First-principles data

Task: estimate the rev-vdW-DF2 result for Ge₃Br₂I₄ (space group P3̄m1) ((0001) in-plane biaxial strain of -2%).
Answer: V/N 32.9 A^3/atom

Experimentally, unstrained PbTe (Fm-3m) has a volume of 33.36 Å³/atom (120 K, diffraction).
Q: What does CHGNet 0.3.0 (machine-learned potential) give for rock-salt lead(II) telluride (space group Fm3̄m) (under uniaxial strain of -2.4% in the [001] direction)?
A: The V/N is 35.4 A^3/atom.

Q: What does PET-OMAD-S (machine-learned potential) give for a two-dimensional structure of ordered PtS₀.₅Se₁.₅ (-2% equibiaxial in-plane strain)?
A: The E_strained − E_unstrained is 7.524 meV/atom and the mean normal membrane stress (tension positive) is -1.608 N/m.

Task: estimate the SevenNet-l3i5+D3(BJ) (machine-learned potential) result for ordered Ga₀.₅Al₀.₅N (space group P3m1).
Answer: V/N 10.9 A^3/atom

Task: estimate the rVV10 result for Mo₃ZrTe₈ (space group Pm).
Answer: unit-cell parameter a 6.646 Å, b-axis lattice constant 3.582 Å, c 13.77 Å, mass density 7.104 g/cm3, mean nearest-neighbour distance 2.803 Å and conventional unit cell angle β 93.63 °

Q: What does DFT-PBE give for a two-dimensional structure of VTiP₂S₆ (-0.8% equibiaxial in-plane strain) (remark: doubtful)?
A: The D(E) averaged from about 0.2 eV below to about 0.2 eV above EF is 0.311 states/eV per atom, the spin polarisation in the vicinity of the Fermi level is -99.83 % and the highest spin magnetic moment among all atomic sites is 1.723 μ_B.

Task: estimate the SCAN result for CrNbO4 (space group Cmcm) (remark: not the ground state; doubtful: it includes the strain energy of another functional's geometry).
Answer: ΔHf -2.71 eV/atom

Task: estimate the DFT-PBEsol result for ordered Mg₀.₅Zn₀.₅WO₄ (space group P2) (under uniaxial strain of -0.5% in the [001] direction).
Answer: V/N 10.9 A^3/atom

Q: What does DFT-PBE give for SnZnMg₆ (space group P4/mmm)?
A: The D(E) averaged from about 0.2 eV below to about 0.2 eV above EF is 0.419 states/eV per atom.

Q: What does PET-MAD-S 1.6 (machine-learned potential) give for PbTl₄Te₃ (space group I4/mcm) ((001) in-plane biaxial strain of +1.5%)?
A: The E_strained − E_unstrained is 2.383 meV/atom and the mean in-plane stress (negative in compression) is 0.743 GPa.

Q: What does DFT-PBEsol give for Fe₂BaP₂Cl₂ (space group C2/m)?
A: The V/N is 20.0 A^3/atom.

Q: What does RPBE give for a two-dimensional structure of ordered MoS₀.₅Se₁.₅ (uniaxial ε = +4% along the shortest lattice translation) (remark: doubtful)?
A: The CBM depth below vacuum is 4.00 eV.

Task: estimate the EAM (force field) result for Cu₃AgPt (space group Cm).
Answer: V/N 13.3 A^3/atom

In the lab, unstrained In0.5Ga0.5P (alloy, F-43m) shows a band gap of 1.85 eV (direct).
Task: estimate the DFT-PBEsol result for ordered In₀.₅Ga₀.₅P (space group P3m1) ((0001) in-plane biaxial strain of +1.2%).
Answer: calculated Eg 0.52 eV

Task: estimate the PBE+D3 result for ordered InSe₀.₅S₀.₅ (space group P6̄m2) ((0001) in-plane biaxial strain of -0.8%).
Answer: me* 0.11 m_0

Q: What does DFT-PBEsol give for L12 HfAl3 (space group Pm-3m)?
A: The Voigt-Reuss-Hill Poisson ratio ν_VRH is 0.244, the longitudinal wave speed cL in a polycrystal is 5.608 km/s, the vt (polycrystal) is 3.264 km/s and the Debye temperature derived from elastic moduli is 421.3 K.

Task: estimate the PET-OMat-S (machine-learned potential) result for Ni₂CoPd (space group F4̄3m).
Answer: V/N 12.2 A^3/atom

Task: estimate the SCAN result for ordered BaHf₀.₅Zr₀.₅O₃ (space group P4/mmm) ((110) in-plane biaxial strain of -2.4%).
Answer: me* 0.49 m_0

Task: estimate the DFT-r2SCAN result for filled skutterudite Fe₄LaSb₁₂ (remark: doubtful).
Answer: D(E) averaged from about 0.4 eV below to about 0.4 eV above EF 0.276 states/eV per atom and spin polarisation in the vicinity of the Fermi level -74.13 %

Q: What does optB88-vdW give for ordered Hf₀.₇₅Zr₀.₂₅O₂ (space group Amm2) (under uniaxial strain of +0.8% in the [100] direction) (remark: doubtful)?
A: The mh* (harmonic average over directions) is 1.230 m_0.

Q: What does MACE-MPA-0 (machine-learned potential) give for SnSiO4 (space group P63) (-1% biaxial strain in the (0001) plane)?
A: The E_strained − E_unstrained is 0.596 meV/atom and the mean in-plane stress (negative in compression) is -0.487 GPa.

Task: estimate the AM05 result for HfTa2Nb2C5 (space group P1) (P1 order) (remark: doubtful: it includes the strain energy of another functional's geometry).
Answer: ΔHf -0.76 eV/atom

Q: What does GFN1-xTB (tight binding) give for ordered Sn₀.₁Ge₀.₉ (space group R3m) (-3.6% strain along the [11̄00] axis, no transverse cell relaxation) (remark: doubtful: the k-mesh, or the interpolation on it, may be too coarse)?
A: The D(E) averaged from about 0.2 eV below to about 0.2 eV above EF is 0.074 states/eV per atom.

Task: estimate the Vashishta (force field) result for high tridymite (silicon dioxide) (ε_biax = +2.4% in the (0001) plane, all other strains zero).
Answer: E_strained − E_unstrained 6.095 meV/atom and mean in-plane stress (negative in compression) 2.229 GPa